Calculated properties

- CSiTh$_{2}$ (R$\bar{3}$m), (10$\bar{1}$4) surface: r²SCAN+rVV10 surface formation energy 1.08 J m-2
- K2CuAs (Cmcm): HSE06 computed smallest direct gap 2.02 eV, computed electronic band gap E$_{g}$ with SOC included 1.87 eV
- AlLaMgN$_{4}$Si (I$\bar{4}$): r2SCAN bulk elastic modulus 153 GPa
- YCu6Au6 (Immm), (001) surface: RPBE adsorption energy of intact CO$_{2}$ (RPBE) -0.36 eV
- AcCsTe$_{2}$ (R$\bar{3}$m): the study of doping limits (r²SCAN+rVV10, against HSE06's band edges) p-type doping limit relative to the valence band maximum 0.18 eV, n-type Fermi-level pinning position below the conduction band edge -0.63 eV
- Fe3CoSi4 (R3): r2SCAN bulk elastic modulus 222 GPa
- SbSi$_{2}$Ta$_{4}$Ti (I4/mcm): r2SCAN mean formation energy of a set of vacancies 1.86 eV
- AgMoO$_{8}$TeV (P2$_{1}$/c): r2SCAN net magnetization 0.00 Bohr magnetons per atom
- HfO$_{6}$ScTa (Pbcn), (010) surface, against: SiC: HSE06, as a correction to r²SCAN (remark: from the mean of two faces 0.5 eV apart; about 0.9 eV more on a face of like energy) HSE06-calculated ionization energy (IE) 8.02 eV, electron affinity χ calculated with HSE06 2.32 eV
- BaSrPd4Si4 (P4/mmm), (112) surface: r2SCAN work function Φ 3.46 eV
- Ag$_{23}$As$_{7}$HgO$_{32}$S (P1): HSE06 enthalpy of formation -0.68 eV per atom
- Ge$_{2}$NaNi$_{2}$ (I4/mmm), (103) surface: RPBE (remark: relaxed again to a volume 9% larger than its try's) energy of hydrogen adsorption with the revised Perdew–Burke–Ernzerhof (RPBE) functional 0.11 eV, ΔE_OH* (RPBE) -0.28 eV, ΔE_H* − ΔE_OH* from RPBE 0.38 eV
- BaRh$_{5}$Sb$_{3}$ (Cmcm): r²SCAN+rVV10 enthalpy of formation -0.59 eV per atom
- NbS3 (P21/m): r²SCAN+rVV10 crystal density 4.21 g/cm3, E$_{compound}$ − E$_{competing}$ phases 53 meV per atom, energy of cohesion 4.92 eV per atom, density of states at the Fermi level 0.33 per eV per atom [lab value: NbS3 (distorted ZrSe3 type, P-1): density = 4.143 g/cm³]
- HoCoGa5 (P4/mmm): r2SCAN (remark: 4f levels left out) computed E$_{g}$ 0.00 eV
- germanium disulfide (Ibam), phosphorus replacing sulfur: the study of a defect (r²SCAN+rVV10, along one configuration coordinate) (remark: relaxed again to an a axis 7% shorter than its try's) defect emission linewidth (FWHM) at T = 300 K 0.33 eV, Huang-Rhys factor of the defect 8.5
- tin tungstate (Pnma): r2SCAN E$_{compound}$ − E$_{competing}$ phases 67 meV per atom
- Mn$_{6}$O$_{8}$Ti (Fm$\bar{3}$m): r2SCAN bulk elastic modulus 144 GPa
- IrPaSn (F$\bar{4}$3m), (210) surface: r2SCAN surface formation energy 1.52 J m-2
- HLa$_{5}$N$_{4}$ (C2/m): r2SCAN G 56 GPa, tensile modulus 140 GPa
- Cd$_{2}$PtTh$_{6}$ (P$\bar{6}$2m): r2SCAN G 30 GPa, tensile modulus 79 GPa
- HS$_{6}$Sn$_{2}$Ta$_{3}$ (P6$_{3}$/mcm): r²SCAN+rVV10 computed E$_{g}$ 0.00 eV
- Ga$_{16}$SbY$_{7}$ (P6/mmm): r2SCAN net magnetization 0.00 Bohr magnetons per atom
- Bi$_{2}$Cs$_{2}$PtZn (P$\bar{4}$m2): r²SCAN+rVV10 enthalpy of formation -0.28 eV per atom
- Bi$_{3}$S$_{6}$Sb (Pc): r²SCAN+rVV10 hydrogenic donor ionization energy E$_{D}$ 1.1 meV, effective Bohr radius of a hydrogenic donor 82.7 angstrom, static dielectric constant for point-charge screening 79.4
- Hg$_{2}$Ni$_{3}$O$_{8}$ (C2/m): r²SCAN+U net magnetization 0.00 Bohr magnetons per atom
- AlSiTe$_{3}$ (P$\bar{3}$1m): HSE06 computed smallest direct gap 1.86 eV, computed electronic band gap E$_{g}$ with SOC included 1.46 eV
- MgBeSe2 (I-42d): HSE06 enthalpy of formation -1.13 eV per atom
- rock-salt lead selenide (Fm$\bar{3}$m): HSEsol computed smallest direct gap 0.55 eV, crystal density 8.39 g/cm3, E$_{compound}$ − E$_{competing}$ phases -320 meV per atom [lab value: smallest direct gap = 0.29 eV (rocksalt, 300 K), density = 8.2 g/cm³ (clausthalite)]
- boron phosphide (R3m): HSE06 enthalpy of formation -0.49 eV per atom [lab value: BP (F-43m): formation enthalpy = -115 kJ/mol (give or take 0.024, from β-rhombohedral boron and white phosphorus, at 298 K, by fluorine combustion calorimetry)]
- B$_{5}$Ba$_{10}$CuN$_{12}$ (P4$_{2}$/m): r²SCAN+rVV10, harmonic lowest Γ-point optical phonon frequency (r2SCAN, negative if imaginary) -17 cm^-1, max. phonon frequency at q = 0 (r2SCAN, without NAC) 1699 cm^-1, minimum r2SCAN phonon frequency at cell-doubling zone-boundary points (negative if imaginary) -6 cm^-1, largest imaginary phonon frequency (r2SCAN, given as negative, 0 if none) -17 cm^-1, highest lattice vibrational frequency from the r2SCAN meta-GGA 1699 cm^-1
- ordered MgGe$_{0.5}$Si$_{0.5}$P$_{2}$ (I$\bar{4}$): HSE06 computed smallest direct gap 2.07 eV, computed electronic band gap E$_{g}$ with SOC included 2.06 eV